Calculated properties

With r²SCAN+rVV10 with HSE06 band edges, we obtain for Se-site F in 1T-hafnium diselenide (space group P3̄m1, no. 164) (growth conditions most conducive to defect formation) a formation energy at the VBM for charge state +1 of -0.06 eV and a formation energy at the VBM for charge state 0 of 1.09 eV.
Calculations on a pair made of Si-site P and a Si vacancy in β-silicon nitride (space group P6₃/m, no. 176) with PBE0 (remark: the host may rearrange around P_Si–v_Si(-2); P_Si–v_Si can rearrange into a lower defect) yield a (−2/−3) defect level above the top of the valence band of 3.17 eV.
Calculations on the (001) surface of Y₅Al₂Sb (yttrium aluminum antimonide) (space group I4/mcm, no. 140) (Sb termination above 2 Y) with r²SCAN yield a WF of 4.13 eV.
Calculations on Sb-site Al in stibnite antimony trisulfide (Wyckoff 4c, x = 0.35, y = 0.25, z = 0.96, in the chemical potential limit that most favors the defect) with r²SCAN+rVV10 with HSE06 band edges (remark: further charges may be stable) yield an energy of defect formation with the Fermi level at the gap centre of 0.68 eV.
With r²SCAN+rVV10, we obtain for NaCaB₅O₆(OH)₆·5H₂O (space group P1̄, no. 2) an exfoliation energy without layer relaxation of 71.3 meV Å⁻², a d_interlayer (bulk) of 7.68 Å and a shortest interlayer contact of 1.65 Å.
With r²SCAN+rVV10, we obtain for a small hole polaron in InSbS₃ (space group Pnma, no. 62) (remark: no self-trapped carrier was found) a trapping energy E_trap of 0.00 eV.
Calculations on Co₂MnGe (cobalt manganese germanide) (space group Fm3̄m, no. 225) with r²SCAN yield a formation energy per atom of -0.27 eV per atom. As measured, it has a formation enthalpy of -127 kJ/mol, or -0.328 eV per atom (give or take 0.031, at 298 K, by direct synthesis calorimetry).
With r²SCAN+U, we obtain for V₂SiO₄ (space group Pnma, no. 62) a volume of 11.1 Å³ per atom.
With r²SCAN with HSE06 band edges, we obtain for N-site Si in α-triphosphorus pentanitride (space group C2/c, no. 15) (8f site, fractional coordinates 0.14, 0.36, 0.9) a (+3/+2) defect level above the top of the valence band of 0.36 eV, a (+3/+2) defect level below the bottom of the conduction band of 4.70 eV, a (+2/+1) defect level above the top of the valence band of 0.98 eV, a (+2/+1) defect level below the bottom of the conduction band of 4.07 eV, a (+1/0) defect level above the top of the valence band of 1.17 eV and a (+1/0) defect level below the bottom of the conduction band of 3.89 eV.
With r²SCAN+rVV10 with HSE06 band edges, we obtain for a Te vacancy in MgZn₂Te₃ (magnesium zinc telluride) (space group Cc, no. 9) (Wyckoff position 4a at (0.37, 0.24, 0.63), chemical potentials most favourable to the defect) (remark: further charges may be stable) an energy of defect formation with the Fermi level at the gap centre of 2.64 eV.
With r²SCAN, we obtain for the (1-10) surface of MoSb2O6 (space group P-1) (ending in O over MoSb2, O and 2 O) a tensile surface stress τ averaged over in-plane directions of -0.4 N/m.
With r²SCAN, we obtain for a pair made of Hf-site Sn and an O vacancy in monoclinic hafnium oxide (space group P2₁/c, no. 14) a pairing energy for (Sn_Hf–V_O)[+2] formed from Sn_Hf[0] + V_O[+2] (positive = bound) of 0.36 eV, a pairing energy for (Sn_Hf–V_O)[0] formed from Sn_Hf[0] + V_O[0] (positive = bound) of 2.02 eV, a pairing energy for (Sn_Hf–V_O)[−1] formed from Sn_Hf[−1] + V_O[0] (positive = bound) of 2.10 eV and a pairing energy for (Sn_Hf–V_O)[−2] formed from Sn_Hf[−2] + V_O[0] (positive = bound) of 1.39 eV.
Calculations on the (101) surface of Ca3Ga4 (space group Immm) (ending in half a plane of Ca over Ca and Ga) with r²SCAN yield a tensile surface stress τ averaged over in-plane directions of -0.4 N/m.
With r²SCAN with HSE06 band edges, we obtain for Zr-site Er in ferroelectric orthorhombic zirconia a number of unpaired electrons outside 4f shells in charge state +1 of 0.00, a number of unpaired electrons outside 4f shells in charge state 0 of 1 and a number of unpaired electrons outside 4f shells in charge state -1 of 0.00.
With r²SCAN, we obtain for the (100) surface of fluorite-type CuAl2 (space group Fm-3m) (ending in half a plane of Cu over 2 Al) a surface formation energy of 1.73 J/m2.
Calculations on a pair made of Zn-site Al and a H interstitial in wurtzite zinc oxide (space group P6₃mc, no. 186) with r²SCAN yield a pairing energy for (Al_Zn–Hᵢ)[+2] formed from Al_Zn[+1] + Hᵢ[+1] (positive = bound) of -0.53 eV.